Computed values

| Compound | Space group | Case | measured | Theory | Result |
|---|---|---|---|---|---|
| Li₄Al₃H₁₃ | I-43m, #217 | - | - | r²SCAN | calculated Eg 4.59 eV |
| Na₃PSe₂S₂ | P2₁2₁2, #18 | - | - | G0W0@r2SCAN | calculated minimum direct gap minus fundamental gap from G0W0, excluding exciton binding 0.00 eV |
| NbI₃ | P6₃/mcm, #193 | - | - | r2SCAN+rVV10 | ρ_calc 5.41 g/cm^3; decomposition energy ΔEd (compound minus competing phases) 51 meV atom⁻¹; cohesive energy Ec 3.36 eV atom⁻¹; electronic density of states at the Fermi level N(EF) 0.62 per eV per atom |
| BeAl₂VO₆ | P-1, #2 | - | - | r2SCAN+U | maximum magnetic moment on an individual atom 0.80 μ_B; μ_0M_s 0.00 T; energy by which FM order is favored over the best competing order -1 meV per magnetic atom |
| zinc-blende CoO | - | - | CoO (Fm-3m): volume = 9.68 Å³/atom (diffraction) | r²SCAN | V/N 11.4 Å³ per atom |
| Li3Br2Cl | P-3m1 | - | - | r²SCAN | G 19.5 GPa; tensile modulus 48 GPa |
| RbAsO₂ | Pbcm, #57 | - | - | r²SCAN | high-frequency dielectric constant ε∞ (r2SCAN) 3.05 |
| NiFeVO₄ | Imma, #74 | - | - | r2SCAN+U | ΔHf -1.89 eV atom⁻¹ |
| KYSe₂ | R-3m, #166 | - | - | G0W0@r2SCAN | minimum direct band gap Eg (G0W0 on r2SCAN) 4.45 eV; offset of the smallest direct gap above the band gap in G0W0 starting from r2SCAN 0.88 eV |
| Cs₂PbF₆ | Amm2, #38 | - | - | HSEsol | net magnetic moment μ 0.00 μB/atom |
| TaRhGe | Pnma, #62 | - | - | GGA-PBE | ρ_calc 12.69 g/cm^3; decomposition energy ΔEd (compound minus competing phases) -73 meV atom⁻¹; cohesive energy Ec 6.41 eV atom⁻¹; electronic density of states at the Fermi level N(EF) 0.20 per eV per atom |
| Sr₃GeO₅ | P-43m, #215 | - | - | HSE | V/N 16.6 Å³ per atom |
| NiCuAl₂ | Cmmm, #65 | - | - | r²SCAN | ρ_calc 5.96 g/cm^3; decomposition energy ΔEd (compound minus competing phases) 19 meV atom⁻¹; cohesive energy Ec 4.40 eV atom⁻¹; electronic density of states at the Fermi level N(EF) 0.22 per eV per atom |
| KRh₃Bi₂ | P6/mmm, #191 | - | - | r²SCAN | calculated Eg 0.00 eV |
| Zr₃O₄S₂ | P-3m1, #164 | - | - | r²SCAN | K0 42 GPa |
| CrB-type SrGe | - | - | - | the RPA on formation and cohesion (on PBEsol's orbitals) | compound formation energy from RPA total energies -0.66 eV atom⁻¹; cohesive energy E_coh from ACFDT-RPA 3.24 eV atom⁻¹ |
| K₄Cu₂Sb₃Te₈ | P-3m1, #164 | - | - | r²SCAN | ΔHf -0.56 eV atom⁻¹ |
| EuPdSn₂ | Cmcm, #63 | - | - | r²SCAN | V/N 24.2 Å³ per atom |
| TlCuO₂ | Cmcm, #63 | - | - | r2SCAN+rVV10 | net magnetic moment μ 0.00 μB/atom |
| BiRhTe | P2₁3, #198 | - | - | r²SCAN | net magnetic moment μ 0.00 μB/atom |
| TlSbSe₂ | P-1, #2 | - | - | r2SCAN+rVV10 | net magnetic moment μ 0.00 μB/atom |
| CdNiO₂ | R-3m, #166 | start: HSE06 | - | G0W0@HSE06 | G₀W₀(HSE06) fundamental gap 2.37 eV; minimum spin-conserving direct band gap (HSE06+G0W0) 2.41 eV; exchange splitting of the conduction band minimum from G0W0 on top of HSE06 0.00 eV; energy separation between spin-up and spin-down valence band maxima from one-shot GW on HSE06 0.00 eV |
| TlHgF₂ | P4/nmm, #129 | - | - | r2SCAN+rVV10 | V/N 19.0 Å³ per atom |
| CsNi₈Bi₈ | Cmmm, #65 | - | - | r2SCAN+rVV10 | net magnetic moment μ 0.00 μB/atom |